Crystal & Space group & Case & Functional & Remark & Result & experiment \\
\hline
orthorhombic perovskite MgTiO₃ & - & - & HSE06 & - & calculated smallest direct gap 4.045 eV & MgTiO3 (R-3): band gap 3.7 eV (298 K) \\
Li3HfZr2Se6 & P-31m & - & PBEsol & - & longitudinal speed of sound in a polycrystal 4.259 km/s; transverse speed of sound in a polycrystal 2.562 km/s; elastic Debye temperature 314.6 K & - \\
Cd1 Mg5 Se6 & Cm & - & PBEsol & - & energy of formation -1.11 eV per atom & - \\
MgPb3Sn2Se6 & C2/m & at 4 GPa & r²SCAN+D3(BJ) & - & calculated smallest direct gap 0.184 eV & - \\
Hf1 Mn1 Sc2 & P4/mmm & - & MACE-MPA-0 (machine-learned potential) & - & volume 20.3 Å³ per atom & - \\
Cd2 Pb2 Se5 Zn1 & R3m & - & r2SCAN & doubtful & hole mass (harmonic mean over directions) 0.440 m_e & - \\
Co1 Cu1 Ru2 & P4/mmm & - & v2-sregTM & - & density of states within about 0.4 eV of the Fermi level 1.227 states/eV per atom; spin polarisation near the Fermi level -10.09 %; largest spin moment on one atom 0.902 μB & - \\
As4 Pb3 & P4̄3m & - & mBEEF & - & energy of formation 0.15 eV per atom & - \\
At3 Cs2 Na1 & P3̄m1 & - & PET-MAD-S 1.6 (machine-learned potential) & doubtful: it relaxed to a cell whose proportions differ from the given one's by over 8% & volume 53.7 Å³ per atom & - \\
2H beta-GaSe & - & +1.5% uniaxial strain along [1-100] & HSE06+D3 & - & volume 25.3 Å³ per atom & unstrained GaSe (P63/mmc): volume 24.24 Å³/atom (diffraction) \\
3R-MoS₂ & R3m & - & rVV10 & - & lowest optical phonon at the zone centre (negative if imaginary) 269.5 cm⁻¹ & - \\
CsIrS2 & R3m & - & HSE06 & - & calculated smallest direct gap 2.497 eV & - \\
CeIrGa3 & Fmm2 & - & PBEsol & - & calculated band gap 0.00 eV & - \\
Cd1 N2 Si1 & I4̄2d & +2.4% biaxial strain in the (001) plane, other dimensions held & LDA & - & lowest optical phonon at the zone centre (negative if imaginary) 118.2 cm⁻¹; mean electronic relative permittivity 5.900; long-wavelength refractive index (mean over directions) 2.429; birefringence (extraordinary less ordinary index) -0.078 & - \\
Hf1 S1 & I4₁md & - & LDA & - & volume 16.3 Å³ per atom & - \\
Pb3 S1 Se2 & C2/c & - & PBEsol & - & lattice constant a 7.392 Å; lattice constant b 12.82 Å; lattice constant c 7.394 Å; density 8.164 g/cm³; mean distance to the nearest neighbour 2.984 Å; β of the conventional cell 109.5 ° & - \\
Cu1 Ga1 O4 Sn2 & C2/m & - & PBEsol & - & energy of formation -1.29 eV per atom & - \\
PbHg2ZnTe4 & P3m1 & - & r2SCAN & - & hole mass (harmonic mean over directions) 0.221 m_e & - \\
As2 Ba1 & P2₁/m & - & HSE06 & - & energy of formation -0.89 eV per atom & - \\
Hf1 O8 Sr6 & Fm3̄m & - & PBEsol & - & lowest optical phonon at the zone centre (negative if imaginary) 69.06 cm⁻¹; mean electronic relative permittivity 3.663; mean lattice thermal conductivity at 300 K 4.615 W/(m K); mean lattice thermal conductivity at 300 K with a single isotope of each element 4.625 W/(m K); long-wavelength refractive index (mean over directions) 1.914; birefringence (extraordinary less ordinary index) 0.000 & - \\
AlB2-type TaB₂ & - & - & PBEsol & - & calculated band gap 0.00 eV & band gap 0 eV (metallic, no gap) \\
Mg1 O3 Zn2 & Cmc2₁ & - & r2SCAN & - & lattice constant a 3.253 Å; lattice constant b 16.82 Å; lattice constant c 5.179 Å; density 4.759 g/cm³; mean distance to the nearest neighbour 1.967 Å & - \\
ordered ZrIn₀.₅Al₀.₅ & P4/mmm & - & r2SCAN & without LO-TO splitting & top optical phonon 306 cm⁻¹ & - \\
skippenite (Bi2Se2Te) & R-3m & -1.5% biaxial strain in the (0001) plane & rVV10 & - & lowest optical phonon at the zone centre (negative if imaginary) 41.20 cm⁻¹ & - \\
Ag2GeS3 & Cc & +1% biaxial strain in the (010) plane & r2SCAN & - & lowest optical phonon at the zone centre (negative if imaginary) 21.73 cm⁻¹ & - \\
TaWRu4Pt2 & C2/m & - & rVV10 & - & volume 15.3 Å³ per atom & - \\
O3 Si1 Zn1 & R3c & - & r²SCAN+D3(BJ)-ATM & - & volume 8.3 Å³ per atom & O3 Si1 Zn1 (C2/c): volume 11.05 Å³/atom (diffraction) \\
Ag3 Sc2 & I4/mmm & - & PET-OMat-S (machine-learned potential) & - & shear modulus (Hill average) 30.62 GPa; Young's modulus (Hill average) 81.46 GPa; elastic constant C11 97.75 GPa; elastic constant C12 75.95 GPa; elastic constant C13 64.04 GPa; elastic constant C33 116.0 GPa & - \\
Ag4 Pd1 Y1 & R3m & - & RPA@r²SCAN & - & energy of formation -0.28 eV per atom & - \\
Pd5Pb & R32 & - & PBEsol+DMFT & - & largest lasting moment of a d shell in the paramagnet 0.031 μB; largest instantaneous moment of a d shell 0.663 μB; mass enhancement of the quasiparticles 1.067 & - \\
ordered Cs₀.₂₅Rb₀.₇₅AsH & P1 & - & SOGGA11-X & - & calculated band gap 2.43 eV & - \\
Ag4 As2 Sr1 & R3̄m & - & MS-B86bl & - & density of states within about 0.2 eV of the Fermi level 0.110 states/eV per atom & - \\